Formula  Symmetry  Functional  Remark  Formation enthalpy [eV/atom]  measured
Ca5Ir3O3S9  P-62m  DFT (r2SCAN)  doubtful  -1.30  -
CoNi5Zn6  Cmmm  DFT (PBEsol)  doubtful: it relaxed to a cell whose proportions differ from the given one's by over 8%  -0.23  -
MgFe3O4  Pm-3m  DFT (PBEsol)  -  -1.35  -
BrCaI2Rb  P2_1/m  GAM  doubtful: it includes the strain energy of another functional's geometry  -1.66  -
Li3NbO4 (trilithium niobate)  Pmn2_1  rev-vdW-DF2  doubtful: it includes the strain energy of another functional's geometry  -2.61  -
Mo2ReSe8W  Pm  optB86b-vdW  doubtful: it includes the strain energy of another functional's geometry  -0.49  -
Cr4Hf3Ta4Ti  P2/m  SevenNet-0 (machine-learned potential)  -  0.17  -
FePd4Zr  F-43m  DFT (PBEsol)  -  -0.19  -
PtS6SnZr  Cm  r2SCAN+rVV10  -  -0.96  -
AlCa2F8  C2/m  DFT (PBEsol)  -  -3.39  -
LaInZnTe2Se  Pm  DFT (r2SCAN)  -  -1.05  -
rhombohedral KNbO3  R3m  DFT (r2SCAN)  -  -2.83  KNbO3 (orthorhombic perovskite, Amm2): formation enthalpy = -1336 kJ/mol (powder, 298 K, oxide melt solution calorimetry with thermochemical cycle)